Simulation summary

rhombohedral ordered In0.5Ga0.5YN2 (R3m), +2.4% [11-20] uniaxial strain by DD-r2SCANH -> theoretical minimum direct energy gap 1.859 eV
rhombohedral YAgOSe (R-3m) by LDA -> enthalpy of formation -2.12 eV per atom
rhombohedral TaW2N3 (R32) by PBEsol -> bulk elastic modulus 393 GPa
monoclinic ordered In0.5Ga0.25Al0.25As0.75P0.25 (Cm) by B3PW91 -> theoretical energy gap 1.55 eV
trigonal Ga2AlN3 (P3m1), +3% [0001] uniaxial strain by PBEsol -> strain energy 11.34 meV/atom, uniaxial stress (tension positive) 11.03 GPa
orthorhombic Ir2In2B (Immm) by PBEsol -> enthalpy of formation -0.21 eV per atom
B1 HfC, (111) plane strained biaxially by +3%, remaining dimensions unchanged by GW (G0W0 from PBE) -> theoretical energy gap 0.00 eV
Heusler Co2MnSn by PET-OMat-S (machine-learned potential) -> enthalpy of formation -0.12 eV per atom [lab value: formation enthalpy -62.5 kJ/mol (give or take 0.029, at 298 K, by direct synthesis calorimetry)]
hexagonal Hf2GaN (P63/mmc), +1.5% [1-100] uniaxial strain by r2SCAN -> strain energy 2.724 meV/atom, uniaxial stress (tension positive) 3.789 GPa
orthorhombic Li2Al (Cmmm) by PBEsol (remark: without LO-TO splitting) -> maximum zone-center phonon frequency (no LO-TO splitting) 392 cm-1
rhombohedral LuBiO2 (R-3m) by optB86b-vdW -> density of electronic states g(E) within roughly 0.4 eV on either side of the Fermi level 0.169 states/eV per atom
La2Ga2AlAs5 (I-4m2), on the lattice of In2Ga2AlAs5 by PBEsol (remark: without LO-TO splitting) -> maximum zone-center phonon frequency (no LO-TO splitting) 358 cm-1
trigonal ordered Ba0.5Ca0.5LiP (P-3m1) by PBEsol -> bulk elastic modulus 48 GPa
YNbO4 (P2/c), +1.2% uniaxial strain along [100] by r2SCAN -> volume per atom 12.3 Å³/atom [lab value: unstrained YNbO4 (C2/c): volume 12.36 Å³/atom (diffraction)]
rhombohedral ordered EuGa0.5Al0.5 (R3m) by HSE06+D3(BJ) -> bulk elastic modulus 19 GPa
Ti2V2Ru (R-3m) by PBEsol -> enthalpy of formation -0.20 eV per atom
tetragonal SrHg3Ga (I4mm) by HSE06 -> enthalpy of formation -0.36 eV per atom
orthorhombic LaNi (Cmcm) by HISS+SOC -> theoretical energy gap 0.00 eV [lab value: band gap 0 eV (a metal, no gap)]
tetragonal YZnGa5 (P4/mmm) by PBEsol -> volume per atom 18.5 Å³/atom
tetragonal TiCuAg (I4mm) by SCAN+rVV10 -> magnetic moment 0.20 μB/atom
tetragonal LaZnIn2 (P4/mmm) by PET-OMat-S (machine-learned potential) -> enthalpy of formation -0.38 eV per atom
orthorhombic ordered In0.25Al0.75P (Pmm2) by PBEsol+D3(BJ) -> volume per atom 21.3 Å³/atom
rhombohedral CaB2TiO6 (R-3c) by r2SCAN -> reciprocal of the direction-averaged inverse hole effective mass 2.104 m₀
orthorhombic ordered In0.6Al0.4As0.4Sb0.6 (Imm2) by PBEsol (remark: without LO-TO splitting) -> maximum zone-center phonon frequency (no LO-TO splitting) 327 cm-1
tetragonal ordered Ba0.8Ca0.2Te (I4/mmm), +1.6% (110) biaxial strain by HSE06 -> theoretical energy gap 2.28 eV
rhombohedral TaWMoP3 (R3) by HSE06 -> enthalpy of formation -0.74 eV per atom
rhombohedral NaIrS2 (R3m) by PET-MAD-S 1.6 (machine-learned potential) -> elastic constant C44 17.07 GPa, Poisson's ratio (Voigt–Reuss–Hill average) 0.313, polycrystalline longitudinal elastic wave velocity vl 4.217 km s⁻¹, polycrystalline shear wave velocity 2.198 km s⁻¹, Debye temperature from elastic constants 279.1 K
rhombohedral Al4C3, [1-100] axis strained by -4.5%, remaining dimensions unchanged by CHGNet 0.3.0 (machine-learned potential) -> strain energy 17.37 meV/atom, uniaxial stress (tension positive) -10.94 GPa
hexagonal LuCuGa (P63/mmc) by HSE06 -> elastic constant C33 109.7 GPa, elastic constant C44 56.65 GPa, Poisson's ratio (Voigt–Reuss–Hill average) 0.228, polycrystalline longitudinal elastic wave velocity vl 4.184 km s⁻¹, polycrystalline shear wave velocity 2.484 km s⁻¹, Debye temperature from elastic constants 309.8 K
rhombohedral RbCeS2 (R-3m), -1.2% [1-100] uniaxial strain by PBEsol+SOC -> magnetic moment 0.24 μB/atom
orthorhombic Sc2Ni2Si (Immm), (001) plane strained biaxially by -2.25%, remaining dimensions unchanged by r2SCAN (remark: without LO-TO splitting) -> maximum zone-center phonon frequency (no LO-TO splitting) 431 cm-1
monoclinic TeBr3 (Cm) by SCAN+rVV10 -> volume per atom 33.7 Å³/atom